At the DFT-PBEsol level, MgAl2S4 (space group I-42m) shows a theoretical energy band gap of 2.82 eV. When MgAl2S4 (Pnma) is measured, the band gap is 4.14 eV (single crystal, 300 K, optical energy gap).
At the r²SCAN+rVV10, for the best-conducting or the mean polarisation level, HfZrAsBr2 (space group P3m1) shows a lowest plasmon energy ħω_p (highest-conductivity or averaged polarization) of 19.50 eV.
At the r²SCAN+rVV10 level, Li2CaSn (space group Fm-3m) shows a width of the hyperbolic energy window of 0.00 eV, a chroma C* of 3, a L* of 72, an a* of -1, a b* value of -2 and a flat-surface solar absorptance of 59 %.
According to DFT-r2SCAN, NaBa2AuO4 (space group P4/mmm) has a shear modulus of 47 GPa and a Young's modulus of 119 GPa.
According to the Bethe-Salpeter equation (on r²SCAN's bands), CsCl-type KH (space group Pm-3m) has a BSE-calculated electron–hole binding energy of the lowest-lying spin-singlet exciton of 0.661 eV, an energy of the first bright exciton relative to the lowest singlet exciton of 0.000 meV, a total oscillator strength f_tot of the first bright exciton of 16.95 per nm³, an oscillator strength f of the lowest-energy bright exciton, maximized over light polarization of 16.9 per nm³ and a ΔE_ST of 474.4 meV.
At the DFT-r2SCAN level, Sc2BC2 (space group I4/mmm) shows a density of 3.50 g/cm^3, an energy relative to competing phases of -21 meV per atom, an E_coh of 6.60 eV/atom and a Fermi-level density of states of 0.35 per eV per atom.
According to DFT-PBEsol, LiSrCu2P2 (space group P-3m1) has a λ_ep⟨(ħω)²⟩ of 152 meV² and an electron-phonon-coupling-weighted log-average phonon energy of 19.4 meV.
At the DFT-r2SCAN level, Tl8B2Se6BrCl (space group Cm) shows a density of 6.84 g/cm^3.
At the DFT-r2SCAN level, LiLuMg2Si2 (space group P-3m1) shows a V/N of 18.8 Å3/atom.
At the r²SCAN+rVV10 level, SnCl2F2 (space group Cmce) shows a V/N of 22.4 Å3/atom.
At the r²SCAN+rVV10 level, PbSnTe4 (space group P-3m1) shows a ΔE_f of -0.21 eV/atom.
At the DFT-r2SCAN level, LaZnPO (space group P4/nmm) shows an electronic contribution to the dielectric constant of 8.19, a lowest optical phonon frequency at Γ of 63 cm-1, a highest phonon frequency at Γ with the non-analytical term correction of 546 cm-1 and an average polar-mode frequency ⟨ω⟩ of 133 cm-1.